1. MgZn3S4 (space group P3m1): DFT (r2SCAN) a-axis length 3.852 Å, lattice constant c 12.64 Å
2. SnSiO4 (space group C2221, #20): DFT-PBEsol (remark: doubtful) a-axis length 7.209 Å
3. MgPt2In3 (space group R3m), Au substituting for Pt (next to 5 In and 3 Mg), 1 in 8: DFT-PBE a-axis length 4.556 Å, lattice constant c 22.36 Å, average distance from the dopant site to its 8 nearest neighbors 2.844 Å, volume change per atom 0.897 %
4. α-silver(II) fluoride (space group Pbca, #61): r2SCAN+D3(BJ) a-axis length 5.201 Å, lattice parameter b 5.639 Å, lattice constant c 5.572 Å, density 5.929 g/cc, average nearest-neighbour interatomic distance 2.089 Å, average interlayer distance d 2.786 Å; vs expt.: a = 5.073, b = 5.529, c = 5.813 Å (diffraction, on the paper's own axes), density 5.942 g/cm³ (293 K)
5. FeSb2 (space group I4/mcm): DFT-PBEsol a-axis length 6.280 Å, lattice constant c 5.664 Å
6. magnesium tin nitride (space group P3m1, #156), -2% biaxial strain in the (0001) plane: DFT-PBE a-axis length 3.384 Å, lattice constant c 5.666 Å
7. SnSSe (space group P-3m1, #164), Ta-on-Sn substitution (TaSn), (0001) biaxial strain ε∥ = -0.8% (ordered-cell indexing), 12.5% Ta: PBE+D3(BJ) a-axis length 3.725 Å, lattice constant c 11.83 Å, average distance from the dopant site to its 6 nearest neighbors 2.547 Å, volume change per atom -0.222 %
8. Ga5PAs2Sb2 (space group Imm2, #44), Pb-on-Ga substitution (PbGa) (next to 1 As and 3 Sb), with 20% lead: DFT-PBE a-axis length 4.203 Å, lattice parameter b 22.09 Å, lattice constant c 5.915 Å, average distance from the dopant site to its 4 nearest neighbors 2.934 Å, volume change per atom 7.813 %